Co2HfSi2 (I4/mmm), Ni substituting for Co, 1 in 10
functional: DFT-PBEsol
ΔE_sub: 0.13 eV

ordered W0.5Mo0.5Si2, (100)-oriented film, approximately 8 Å in thickness, {001}-oriented in the parent tetragonal frame, aluminum in place of the outermost silicon
functional: DFT (LDA)
average DOS within approximately ±0.2 eV of the Fermi level: 0.774 states/eV per atom

Si2CGe (11-20) surface (R3m, #160), 5.0 Å thick film
functional: PET-MAD-S 1.6 (machine-learned potential)
remark: doubtful: the cells may differ in a second way, such as a distortion that only some of them made, so their differences needn't come from the stated change
E_surf: 0.90 J/m2

Mg2SnGeO6 (R3, #146)
functional: DFT-PBE
volume per atom: 10.9 Å³ per atom

NbMoB4 (11-20) surface (P6/mmm, #191), 9.2 Å thick film
functional: DFT-PBEsol
mean nearest-neighbour distance: 1.959 Å
slab thickness d between the centres of the outermost atoms: 7.730 Å
closest atom–atom distance: 1.721 Å

TaCuS2 (P63mc, #186), Hf at the Ta position (HfTa), site fraction 1/8
functional: DFT-PBE
average DOS within approximately ±0.4 eV of the Fermi level: 0.096 states/eV per atom

Co (Fm-3m)
functional: DFT-PBEsol
volume per atom: 10.4 Å³ per atom
experiment: volume 11.13 Å³/atom (291 K, diffraction)

AlCu (R-3m)
functional: DFT-r2SCAN
average DOS within approximately ±0.2 eV of the Fermi level: 0.298 states/eV per atom

TiNbRu2 (P4/mmm), (110) surface, 4.3 Å film
functional: DFT-r2SCAN
work function: 4.34 eV

LiC (010) surface (Immm, #71), 12.0 Å thick film
functional: DFT-PBE
remark: doubtful: it includes the strain energy of another functional's geometry
E_surf: 0.88 J/m2

β-Ge3N4 (P63/m), neutral N vacancy (site 1 of 2), 28-atom cell
functional: DFT (LDA)
remark: doubtful
total spin magnetic moment of the cell: 0.372 Bohr magnetons
maximum local spin moment: 0.113 Bohr magnetons

Ga2Al2SbAs3 (R3m, #160)
functional: DFT-PBE
remark: doubtful: the cell is unstable against strain in DFT
bulk modulus: 55 GPa

Ca6N2BiSb (Fm-3m, #225)
functional: optB88-vdW
bulk modulus: 58 GPa

ordered In0.5Al0.5Sb (P-4m2, #115), neutral In-on-Al antisite defect (InAl), 32 atoms per supercell
functional: mBJ
computed largest E_g near the Fermi energy: 1.162 eV
computed highest occupied to lowest unoccupied eigenvalue gap: 1.162 eV

YSc2N3 (Immm)
functional: MACE-MPA-0+D3(BJ) (machine-learned potential)
lowest ω_opt(Γ) (< 0 if imaginary): 188.9 cm-1

KInTe2 (I4/mcm, #140)
functional: DFT (LDA)
formation energy: -0.70 eV per atom

ordered SnAs0.75P0.25 (Pm-3m, #221), Al at the Sn position (AlSn) (next to 6 As), site fraction 1/16
functional: r2SCAN+D3(BJ)-ATM
ΔE_sub: -0.30 eV

Fe2Te3Se (Pm)
functional: PET-OMat-S (machine-learned potential)
transverse sound velocity v_t of the polycrystalline aggregate: 2.953 km s⁻¹
elastic-constant Debye temperature T_D: 358.5 K

Sb2Te3 (R-3m, #166), freestanding sheet, 1 monolayer
functional: DFT (LDA)
ionization potential (IP): 5.17 eV

SiGe (Pmc21)
functional: DFT-PBE
computed largest E_g near the Fermi energy: 0.541 eV
computed highest occupied to lowest unoccupied eigenvalue gap: 0.541 eV
experiment: Si0.5Ge0.5 (alloy, amorphous): optical gap 1.45 eV (film, hydrogenated a-Si,Ge:H, about 50 at.% Ge, glow discharge, Tauc plot)

TaW3Si8 (Cmmm), (010) surface, 3.9 Å film
functional: DFT-PBE
work function: 4.45 eV

GaAlNAs (11-20) surface (P3m1, #156), 3.6 Å thick film
functional: DFT-PBE
EA: 3.07 eV

KF (Fm-3m), (110) surface, 3.8 Å film
functional: r2SCAN+D3(BJ)-ATM
E_surf: 0.49 J/m2

In2O3 (P3121), (0001) surface, 4.9 Å film
functional: DFT-PBE
ionization potential (IP): 6.69 eV
experiment: In2O3 (Ia-3): ionisation energy 8.15 eV

Cs2AgInBr6 (I4/mmm, #139), neutral interstitial H atom (H(i)), 30-atom cell, chemical potentials of the pure elements
functional: PET-MAD-S 1.6+D3(BJ) (machine-learned potential)
E_form: 1.40 eV

SrCaTi2O6 (I-42m, #121)
functional: MACE-MPA-0 (machine-learned potential)
volume per atom: 11.9 Å³ per atom

TaNbAsP (Imm2)
functional: r2SCAN+SOC
remark: doubtful: it includes the strain energy of another functional's geometry
formation energy: -0.88 eV per atom

Ti2CrWC4 (R-3m, #166)
functional: DFT-r2SCAN
average DOS within approximately ±0.4 eV of the Fermi level: 0.456 states/eV per atom

ScGaO3 (R3c, #161)
functional: DFT-PBE
remark: doubtful: it includes the strain energy of another functional's geometry
formation energy: -2.62 eV per atom

B31 RhGe (100) surface, 8.5 Å thick film
functional: DFT-PBE
work function: 4.63 eV

Ag2Ga2TeSe3 (Fmm2), Pb substituting for Ga, 1 in 8
functional: DFT-PBEsol
ΔE_sub: 0.98 eV

1T-PtSe2 (P-3m1), sheet, 4 layers
functional: PBE+D3(BJ)
remark: doubtful
average DOS within approximately ±0.2 eV of the Fermi level: 0.184 states/eV per atom